Simulation summary

Calculations on Al₂Bi₃Ga [P3m1] with r2SCAN0 yield a calculated band gap of 0.5 eV.
Experimentally, O2Zr (monoclinic, P21/c) has a smallest direct gap of 5.3 eV (electron energy loss spectroscopy). Calculations on orthorhombic-I O₂Zr [Pbca] with GW (G0W0@HSE06) yield a calculated minimum vertical band gap of 5.895 eV.